Q: What does HSE06 give for a sheet of Sn2HfS6 (on the lattice of Sn2PtS6)?
A: The theoretical smallest direct gap is 2.481 eV.

Task: estimate the BLYP result for Ag3In (I4/mmm).
Answer: volume 21 Å³/atom
In experiments on Ag3In (Pm-3m), the volume is 17.79 Å³/atom (diffraction).